Computed values

Within rVV10, Ga<sub>5</sub>Al<sub>3</sub>Te<sub>3</sub>Se<sub>5</sub> (space group P3m1, no. 156) is found to have a theoretical widest DOS gap near the Fermi level E<sub>F</sub> of 0.298 eV and a theoretical energy of the lowest unoccupied state relative to the highest occupied state of 0.298 eV.
Within HISS, C substituting for N in Ga3AlN3P (space group R3m) (1 in 12) (remark: doubtful) is found to have a theoretical widest DOS gap near the Fermi level E<sub>F</sub> of 1.251 eV.
Li<sub>2</sub>MgGeTe<sub>4</sub> (space group I-4, no. 82) was studied in DFT (PBEsol), where its theoretical widest DOS gap near the Fermi level E<sub>F</sub> equals 1.094 eV and its theoretical energy of the lowest unoccupied state relative to the highest occupied state equals 1.094 eV.
A P<sub>N</sub> center in Ge<sub>2</sub>N<sub>2</sub>O (space group Cmc2<sub>1</sub>, no. 36) (with 4.17% phosphorus) was studied in DD-r2SCANH, where its theoretical widest DOS gap near the Fermi level E<sub>F</sub> equals 5.168 eV and its theoretical energy of the lowest unoccupied state relative to the highest occupied state equals 5.168 eV.
Within HSE06+D3(BJ), Se incorporated on the S sublattice (Se_{S}) in ordered ReS₀.₅Te₁.₅ (space group P1̄, No. 2) (1 in 6) is found to have a theoretical widest DOS gap near the Fermi level E<sub>F</sub> of 0.499 eV and a theoretical energy of the lowest unoccupied state relative to the highest occupied state of 0.499 eV.
Within r2SCAN meta-GGA, Ge substituting for C in Ag2CO3 (space group P21/m) (1 in 6) is found to have a theoretical widest DOS gap near the Fermi level E<sub>F</sub> of 0.560 eV and a theoretical energy of the lowest unoccupied state relative to the highest occupied state of 0.560 eV. In experiments on Ag2CO3 (P21/m), the optical gap is 2.36 eV (from a Tauc plot for an indirect gap, at an unstated temperature, by diffuse reflectance, on a powder).
Within HISS, an In<sub>Tl</sub> center in Cs<sub>2</sub>TlSb (space group P2<sub>1</sub>/m, no. 11) (with 25% indium) is found to have a theoretical widest DOS gap near the Fermi level E<sub>F</sub> of 0.866 eV and a theoretical energy of the lowest unoccupied state relative to the highest occupied state of 0.866 eV.
Within HSE06 hybrid DFT, a Sb<sub>Zn</sub> center (site 1 of 3) in CdHgZn<sub>6</sub>Se<sub>8</sub> (space group P-42m, no. 111) (with 8.33% antimony) is found to have a theoretical widest DOS gap near the Fermi level E<sub>F</sub> of 1.140 eV and a theoretical energy of the lowest unoccupied state relative to the highest occupied state of 0.000 eV.